Computed values

We ran DFT-r2SCAN on CaMgPH (space group R-3m, No. 166) (ε_biax = -1% in the (0001) plane) and found that its volume per atom is 18.3 Å3/atom.

We ran N12 on CdHg4Se5 (space group I-4) (-4.5% biaxial strain in the (001) plane) and found that its volume per atom is 28.4 Å3/atom.

When L12 YPd3 (space group Pm-3m, No. 221) is calculated with DFT (LDA), the volume per atom is 16.2 Å3/atom. As measured, it has a volume of 16.83 Å³/atom (diffraction).

When C4H7BrINTe2 (space group Cc, No. 9) is calculated with DFT-r2SCAN, the volume per atom is 16.7 Å3/atom.

When Pb3O2Br2 (space group C2/m, No. 12) is calculated with DFT-r2SCAN, the volume per atom is 26.1 Å3/atom. When Pb3O2Br2 (Pnma) is measured, the volume is 25.20 Å³/atom (diffraction).

When Ti3CrCN (space group Amm2, No. 38) is calculated with DFT-PBEsol, the volume per atom is 11.6 Å3/atom.

We ran DFT (LDA) on PtAuF4 (platinum gold fluoride) (space group C2/m, No. 12) and found that its volume per atom is 14.5 Å3/atom.

When In5N2PAs2 (space group Imm2, No. 44) is calculated with DFT-r2SCAN, the volume per atom is 22.0 Å3/atom.

We ran DFT-PBEsol on NbGeC2 (space group P3m1) and found that its volume per atom is 13.0 Å3/atom.

We ran DFT-PBEsol on MgAuSb (magnesium gold antimonide) (space group F-43m, No. 216) (ε_biax = +1% in the (001) plane) and found that its volume per atom is 22.5 Å3/atom.

We ran HSE12s on TiPdGe (titanium palladium germanide) (space group P-62m, No. 189) ([0001] axis strained uniaxially by +0.8%) and found that its volume per atom is 15.4 Å3/atom. In experiments on unstrained TiPdGe (P-62m), the volume is 15.52 Å³/atom (293 K, diffraction).

We ran DFT-HSE06 on Sr2LiAuP2 (strontium lithium gold phosphide) (space group Pmm2, No. 25) and found that its volume per atom is 22.8 Å3/atom.

When ZrV2Te4 (space group Cm) is calculated with DFT-PBEsol, the volume per atom is 23.9 Å3/atom.

We ran rev-vdW-DF2 on SiCl3 (space group R-3) (at 1.5 GPa) and found that its volume per atom is 25.3 Å3/atom.

When intermetallic ZnY2Pd3 (space group P4/mmm, No. 123) is calculated with PET-OMat-S (machine-learned potential), the volume per atom is 19.3 Å3/atom.

We ran DFT-r2SCAN on intermetallic NbNi2Al5 (space group I4/mmm, No. 139) and found that its volume per atom is 13.8 Å3/atom.